Simulation summary

1. cubic V2AlO4, starting from the Imma phase: DFT-r2SCAN (remark: not the ground state) magnetic moment per atom 0.71 μB per atom
2. rhombohedral Ba2PCl (R-3m), +3% biaxial strain parallel to (10-10), zero out-of-plane strain: SevenNet-l3i5 (machine-learned potential) energy difference ΔE with respect to the unstrained lattice 11.37 meV atom⁻¹, average in-plane stress (tensile positive) 1.487 GPa
3. monoclinic GeSi3O8 (C2/m), +2% biaxial strain parallel to (100), zero out-of-plane strain: DFT-PBE conduction-band effective mass 0.39 m0
4. monoclinic Ga3AlIn4N7Sb (Pm): DFT-PBE ρ_calc 6.180 g/cm^3, mean nearest-neighbour distance 2.063 Å, lattice constant a 8.264 Å, unit-cell parameter b 3.466 Å, unit-cell parameter c 8.594 Å, lattice parameter β (conventional cell) 92.20 °
5. monoclinic Al3GaP4 (aluminum gallium phosphide) (Cm), +1.2% uniaxial deformation along [010]: DFT-PBEsol (remark: without LO-TO splitting) maximum zone-center phonon frequency (no LO-TO splitting) 431 cm^-1
6. tetragonal ZrTiO4 (zirconium titanium oxide) (I-4m2), +1% equibiaxial strain in (001): GW (G₀W₀@PBEsol) calculated VBM–CBM gap 3.89 eV [experiment: unstrained ZrTiO4 (alloy, Pbcn): band gap 3.65 eV (diffuse reflectance at room temperature)]
7. GaAlBP3 (P63mc): DFT-HSE06 calculated VBM–CBM gap 0.00 eV
8. monoclinic TiIrCo2Si4 (titanium iridium cobalt silicide) (Pm), 4 GPa: DFT-PBE density of states within about 0.2 eV of the Fermi energy 0.692 states/eV per atom
9. cubic LuH2, -1% equibiaxial strain in (111): CHGNet 0.3.0 (machine-learned potential) cell volume per atom 10.5 Å³ per atom [experiment: unstrained LuH2 (Fm-3m): volume 10.62 Å³/atom (diffraction)]
10. orthorhombic Sr2FeNiO5 (strontium iron nickel oxide) (Fmm2): DFT-r2SCAN magnetic moment per atom 0.00 μB per atom
11. GeSi2O6 (C222), +0.8% biaxial strain in the (010) plane: DFT-PBEsol energy difference ΔE with respect to the unstrained lattice 0.940 meV atom⁻¹, average in-plane stress (tensile positive) 1.352 GPa
12. orthorhombic Ag5PS4Cl2 (Amm2), shear strain of +3.38% between the [001] and [100] directions: DFT-PBEsol energy difference ΔE with respect to the unstrained lattice 0.949 meV atom⁻¹, tangential stress 0.441 GPa
13. monoclinic MgZnO2 (magnesium zinc oxide) (Cm): DFT-PBEsol (remark: without LO-TO splitting) maximum zone-center phonon frequency (no LO-TO splitting) 540 cm^-1
14. monoclinic GaAlB4N6 (Pm), -2% equibiaxial strain in (001): DFT-r2SCAN cell volume per atom 7.3 Å³ per atom
15. Al2SeS, sheet, +3% biaxial strain in its plane: DFT-r2SCAN calculated lowest direct bandgap 2.918 eV
16. W2MoS6 (tungsten molybdenum sulfide), free-standing 2D crystal, -0.5% in-plane biaxial strain: DFT-PBEsol mean nearest-neighbour distance 2.392 Å, vertical height h between the lowest and highest atoms 3.146 Å, shortest S nearest-neighbour distance 2.388 Å, maximum distance from S to its first-shell neighbors 2.398 Å